Computed values

- trigonal palladium telluride PdTe<sub>2</sub> (P-3m1): CHGNet 0.3.0 (machine-learned potential) volume 25.4 Å³/atom; vs lab value: volume = 23.90 Å³/atom (113 K, diffraction)
- MgSn2ZnO4 (Cmmm): PBEsol volume 13.5 Å³/atom
- alpha-GaGeTe: MACE-MPA-0+D3(BJ) (machine-learned potential) volume 27.4 Å³/atom
- monoclinic AlB<sub>5</sub>O (C2/m): PBEsol volume 8.6 Å³/atom
- orthorhombic CaAg intermetallic (Cmcm): PBE volume 27.4 Å³/atom; vs lab value: volume = 27.22 Å³/atom (diffraction)
- AgBiO2 (R-3m): MACE-MPA-0 (machine-learned potential) volume 18.9 Å³/atom
- FeNi (Pm-3m): PBEsol volume 11.0 Å³/atom; vs lab value: FeNi (P4/mmm): volume = 11.49 Å³/atom (diffraction)
- rhombohedral potassium neodymium oxide KNdO<sub>2</sub> (R-3m): MACE-MPA-0 (machine-learned potential) volume 18.4 Å³/atom